crystal  symmetry  case  functional  remark  result  observed
B5N3P2  Imm2  -  HSE06  -  calculated largest eigenvalue gap in the neighborhood of the Fermi level 0.940 eV; calculated HOMO-LUMO gap 0.940 eV  -
WMoCrC₃  P3m1  neutral molybdenum vacancy defect, 24-atom simulation cell, with respect to the elemental phases  BEEF-vdW  doubtful: it includes the strain energy of another functional's geometry  formation energy E_f 5.48 eV  -
Y₃PO₃  P-1  neutral oxygen vacancy defect (site 3 of 3), 28-atom simulation cell  LDA  -  calculated largest eigenvalue gap in the neighborhood of the Fermi level 0.625 eV; calculated HOMO-LUMO gap 0.625 eV  -
In6GaBi2  C2/m  -  r²SCAN  -  ΔEf 0.07 eV per atom  -
MgPbSSe  P-6m2  -  PBEsol  doubtful  static dielectric constant κ 34.9  -
Ir₃CoSi₂  Pmc2₁  (110) facet, 3.5 Å thick  HSE06  -  D(E) averaged from about 0.2 eV below to about 0.2 eV above EF 0.438 states/eV per atom; DOS spin polarization near EF 19.21 %; largest on-site spin moment 2.305 μB  -
V₃P  Pm-3n  arsenic-for-phosphorus substitution, 1/8 substitution  GAM  doubtful: it includes the strain energy of another functional's geometry  energy of substitution 1.07 eV  -
Y₂TaNbN₄O₂  Pm  -  MACE-MPA-0 (machine-learned potential)  -  cell volume per atom 13.4 Å^3/atom  -
PbGe₂Br₆  C2/m  atomically thin sheet, 2L  r²SCAN  -  electron affinity χ 4.12 eV  -
Mo₈Cr  I4/mmm  (100) facet, 9.3 Å thick  PBEsol  -  D(E) averaged from about 0.2 eV below to about 0.2 eV above EF 0.842 states/eV per atom  -
Cd₃Zn₃S₄Se₂  C2  (100) facet, 6.0 Å thick  r2SCAN+SOC  doubtful: it includes the strain energy of another functional's geometry  surface energy per unit area 0.45 J m-2  -
NaCl-type SnSe  -  lithium-for-tin substitution, 1/16 substitution  LAK  doubtful: it includes the strain energy of another functional's geometry  energy of substitution -1.64 eV  -
Ba3SiO5  I4/mcm  Nb substituting for Si, 1 in 4  r2SCAN+rVV10  -  total spin magnetic moment of the cell 1 μB; largest on-site spin moment 0.194 μB  -
TiRuIrSn  I-4m2  aluminum-for-tin substitution, 1/8 substitution  SevenNet-l3i5 (machine-learned potential)  -  energy of substitution -1.87 eV  -
CePtSi  I4₁md  (100) facet, 6.1 Å thick  r²SCAN  -  D(E) averaged from about 0.2 eV below to about 0.2 eV above EF 2.377 states/eV per atom  -
Ti₆PdBi  Pm-3  neutral bismuth vacancy defect, 32-atom simulation cell, with respect to the elemental phases  vdW-DF-cx  doubtful: it includes the strain energy of another functional's geometry  formation energy E_f 3.59 eV  -
Mg₃RhAg₂  P4/mmm  -  WC  -  D(E) averaged from about 0.2 eV below to about 0.2 eV above EF 0.297 states/eV per atom  -
BiSbSSe₂  P2/m  -  r2SCAN+D3(BJ)-ATM+SOC  -  energy of mixing ΔE_mix (reference states: Bi₂SSe₂ and Sb₂SSe₂, both in space group R-3m) 0.992 meV atom⁻¹  -
BaSrTiSnO6  F-43m  -  LDA  doubtful  hole effective mass (harmonic mean over directions) 1.080 mₑ  -
β-MoGe2  I4/mmm  Pt substituting for Ge, 1 in 18  r²SCAN  -  D(E) averaged from about 0.4 eV below to about 0.4 eV above EF 0.372 states/eV per atom  -
CuAlGe  F-43m  -  HSE12s  -  D(E) averaged from about 0.4 eV below to about 0.4 eV above EF 0.220 states/eV per atom  -
SrZnGa₂Sn  Imm2  (100) facet, 8.9 Å thick  r²SCAN  -  vacuum work function 3.92 eV  -
L21 Ni₂MnIn  -  -  PBEsol  -  D(E) averaged from about 0.4 eV below to about 0.4 eV above EF 0.678 states/eV per atom; DOS spin polarization near EF -30.82 %; largest on-site spin moment 3.472 μB  ordered moment 3.7 μB (for Mn, 15 K, XMCD)
Ta4C2SbAs  P-6m2  -  r2SCAN+SOC  -  D(E) averaged from about 0.2 eV below to about 0.2 eV above EF 0.392 states/eV per atom  -
SrIn2N2  P63/mmc  (11-20) surface, 7.0 Å film  PBEsol  -  electron affinity χ 3.02 eV  -
MnPd₅As  P4/mmm  -  PBEsol  -  D(E) averaged from about 0.4 eV below to about 0.4 eV above EF 0.341 states/eV per atom; DOS spin polarization near EF 37.05 %; largest on-site spin moment 4.018 μB  -
Fe3Si4  C2/m  (010) surface, 9.0 Å film  PBEsol  doubtful: the cells may be in different spin or electronic states, so their differences needn't come from the stated change  vacuum work function 4.74 eV  -
AuAg₃  C2/m  (010) facet, 7.2 Å thick  HSE06  -  calculated bandgap energy 0.00 eV  -
SrAgTeF  P4/nmm  (100) facet, 10.7 Å thick  PBEsol  -  electron affinity χ 2.61 eV  -
Rb₂RhF₆  P-3m1  (11-20) facet, 8.8 Å thick  SevenNet-l3i5 (machine-learned potential)  -  surface energy per unit area 0.29 J m-2  -
Hf2Ta2V3C7  R3m  N substituting for C (site 5 of 7), 4.76% N  r2SCAN+SOC  -  D(E) averaged from about 0.4 eV below to about 0.4 eV above EF 0.334 states/eV per atom  -
CaTi₂N₃  Immm  (010) facet, 8.3 Å thick  r²SCAN  -  vacuum work function 2.74 eV  -